1. cubic zinc sulphide: hybrid DFT (HSE06) high-frequency relative permittivity 5.13, min ω_opt(Γ) 271 cm⁻¹, ω_max(Γ) with LO–TO splitting 345 cm⁻¹ [lab value: electronic permittivity = 5.13]
2. Na2AgAuS2 (space group C2/m): r²SCANh calculated VBM–CBM gap 2.82 eV
3. wurtzite magnesium telluride (space group P63mc, #186): DD-RSH-CAM with spin-orbit coupling calculated VBM–CBM gap 3.79 eV [lab value: band gap = 3.49 eV (β, wurtzite, direct)]
4. LiTiIrSi (space group F-43m, #216): hybrid DFT (HSE06) calculated VBM–CBM gap 1.82 eV
5. GeSbTe3 (space group R-3, #148), temperature: 600, bands: hse06, carriers: holes, doping: 19: perturbation theory (r²SCAN) ε_inf specified in the AMSET settings 18.3
6. Ra3Bi4O12 (space group Cmmm, #65): DFT (PBEsol) modulus of rigidity (G) 67 GPa, Young's modulus 167 GPa
7. CuAl4O8H3 (space group R-3m): r²SCAN, of the electrons alone, at long wavelengths refractive index anisotropy (Δn) 0.074, refr. index 1.887
8. Cs7Rb2OTe (space group Cmcm): DFT (r2SCAN) calculated density 2.36 g/cc, energy relative to competing phases 75 meV/atom, energy of cohesion 1.64 eV/atom, total DOS at the Fermi energy 0.47 per eV per atom
9. Ba2AuO3 (space group C2/m, #12): r²SCAN with independent particles and HSE06's gap, where absorption reaches 1 per μm (remark: by direct transitions alone, 0.36 eV above the indirect gap) optical absorption edge taken at α = 1 μm⁻¹ 2.85 eV
10. Rb2LiAlF6 (space group Fm-3m, #225), element: Li: r²SCAN, harmonic r2SCAN frequency of the lowest optical mode at Γ (negative values denote imaginary frequencies) 117 cm⁻¹, frequency of the top phonon branch at Γ at the r2SCAN level, ignoring LO-TO splitting 544 cm⁻¹, lowest phonon frequency at cell-doubling wave vectors from r2SCAN (negative values denote imaginary modes) 7 cm⁻¹, r2SCAN imaginary soft-mode frequency (most negative value, 0 if none) -25 cm⁻¹, ω_max (r2SCAN) 618 cm⁻¹
11. Ba3SiO (space group P63/m, #176): QSGW with the vertex Eg (QSGW with vertex corrections) 1.23 eV, Eg^dir (QSGW + vertex) 1.23 eV [lab value: Ba3SiO (orthorhombic inverse perovskite, Pnma): band gap = 0.62 eV (ceramic, 300 K, diffuse reflectance)]
12. Ba2SiO4 (barium orthosilicate) (space group P213, #198), start: r²SCAN: GW (G0W0 from r²SCAN) calculated VBM–CBM gap 6.47 eV